Computed values

Cd2SSe (P3m1) (+1.5% (11-20) biaxial strain) was studied in PBE+D3(BJ), where its electron effective mass equals 0.10 m0. Within DFT (PBE), VN (F-43m) is found to have a formation enthalpy of -0.78 eV per atom. Experiment gives VN (Fm-3m) a formation enthalpy of -217 kJ/mol, or -1.12 eV/atom (298 K). Within rev-vdW-DF2, Au10CdSn (C2) (+1.5% (001) biaxial strain) is found to have a near-Fermi-level density of states (DOS, window half-width ≈ 0.4 eV) of 0.284 states/eV per atom. beta-cristobalite SiO2 (I-42d) was studied in DFT (PBEsol), where its direction-averaged optical dielectric constant equals 2.218. Experiment gives SiO2 (amorphous) an electronic permittivity of 2.25. Within DFT-LDA, a two-dimensional crystal of CoVS2Br2 (in-plane strain: +0.75%, biaxial) is found to have a magnetization M of 0.34 μB/atom. Pb3Zr2O7 (I4/mmm) was studied in DFT (PBEsol), where its direction-averaged hole mass m_h (harmonic mean) equals 0.526 m0. In6P5As (C222) was studied in r2SCAN+D3(BJ), where its direction-averaged hole mass m_h (harmonic mean) equals 0.144 m0. Within DFT (PBEsol), CoCuAl2 (P4/mmm) is found to have a magnetization M of 0.09 μB/atom. Sc4In3N7 (R3m) was studied in PET-MAD-S 1.6 (machine-learned potential), where its relative energy vs. the R-3m ordering with 29% heteroatomic pairs equals -0.724 meV/atom. Within DFT (PBEsol), HfTiVN3 (I4mm) is found to have an average volume per atom of 9.9 Å^3/atom. Within DFT (PBE), a two-dimensional crystal of Sb2SeTe2 (+3% uniaxial strain along the shortest lattice vector, other dimensions fixed) is found to have a mean NN distance of 3.012 Å, a thickness between the outermost atoms of 6.991 Å, a shortest bond length from Te to its first coordination sphere of 3.005 Å and a maximum distance from Te to its first-shell neighbors of 3.022 Å. Within PBE+U, AgCuVO3 (Pnna) is found to have a magnetization M of 0.17 μB/atom. SnSi3C2Ge2 (Pm) was studied in GFN1-xTB (tight binding), where its average volume per atom equals 17.0 Å^3/atom. Co3AlF12 (Im-3m) was studied in PBE+U, where its formation enthalpy equals -2.56 eV per atom. Within r2SCAN meta-GGA, K2Mn3ZrF12 (R-3m) is found to have a magnetization M of 0.28 μB/atom. Within PET-MAD-S 1.6 (machine-learned potential), Hf3ZrN2 (Amm2) (+2.4% uniaxial strain along [001]) is found to have an energy difference ΔE with respect to the unstrained lattice of 7.715 meV/atom and a uniaxial stress (tension positive) of 6.335 GPa. Within MS2, Ga2CS (R3m) is found to have an average volume per atom of 16.4 Å^3/atom. tetragonal SrSnO3 (I4/mcm) was studied in PET-OMat-S (machine-learned potential), where its average volume per atom equals 13.8 Å^3/atom. Measurements on SrSnO3 (Pnma) find a volume of 13.13 Å³/atom (diffraction). LiHS (Pmc21) was studied in DFT (PBE), where its electron effective mass equals 0.51 m0. BaMoSb2 (I4/mmm) was studied in MACE-MPA-0 (machine-learned potential) (remark: without LO-TO splitting), where its highest phonon wavenumber at q = 0 (without LO–TO splitting) equals 165 cm^-1. Within DFT-LDA, Pb4CI4 (I4/mmm) is found to have a near-Fermi-level density of states (DOS, window half-width ≈ 0.2 eV) of 0.283 states/eV per atom. GaAl2BN4 (Cm) was studied in optB88-vdW, where its electron effective mass equals 0.38 m0. Within DFT (PBE), Sn2ZrTiO6 (P4mm) is found to have a formation enthalpy of -2.36 eV per atom. face-centered cubic Ta was studied in DFT (PBE) (remark: doubtful: the cell is unstable against strain in DFT), where its elastic stiffness c11 equals 110.8 GPa, its elastic stiffness c12 equals 229.2 GPa and its elastic stiffness c44 equals 60.84 GPa. Within optB86b-vdW, Ti2TaCo6Al3 (Pmm2) (remark: doubtful: it includes the strain energy of another functional's geometry) is found to have a formation enthalpy of -0.37 eV per atom. Within DFT (PBE), TaWMoNi (F-43m) is found to have an average volume per atom of 15.3 Å^3/atom. SrEuCuO4 (I4mm) was studied in DFT-LDA, where its average volume per atom equals 11.9 Å^3/atom. Within r2SCAN meta-GGA, AuPb2Sn2 (Ccc2) (-1% (001) biaxial strain) is found to have a cell length a of 6.678 Å, a unit cell dimension b of 11.98 Å, a unit-cell edge length c of 6.820 Å, a mass density of 10.34 g cm⁻³, a mean NN distance of 2.926 Å and a shortest bond length from Au to its first coordination sphere of 2.872 Å. rock-salt CsCl (Fm-3m) (at a pressure of 1 GPa) was studied in PBE+D3(BJ), where its average volume per atom equals 39.7 Å^3/atom. Experiment gives CsCl (Fm-3m) at ambient pressure a volume of 43.24 Å³/atom (diffraction). CaCo2O4 (Pnma) was studied in DFT (PBE) (remark: doubtful: it includes the strain energy of another functional's geometry), where its formation enthalpy equals -1.54 eV per atom. Within r2SCAN meta-GGA, In4N2PSb (Cm) (-1% biaxial strain in the (001) plane) is found to have a near-Fermi-level density of states (DOS, window half-width ≈ 0.2 eV) of 0.142 states/eV per atom, an energy difference ΔE with respect to the unstrained lattice of 1.478 meV/atom and a direction-averaged in-plane stress σ_ip (positive for tension) of -1.101 GPa. Within DFT-LDA, TaTiC2 (R-3m) is found to have a near-Fermi-level density of states (DOS, window half-width ≈ 0.2 eV) of 0.288 states/eV per atom and a Fermi-surface average of v_F of 6.818 10⁵ m/s.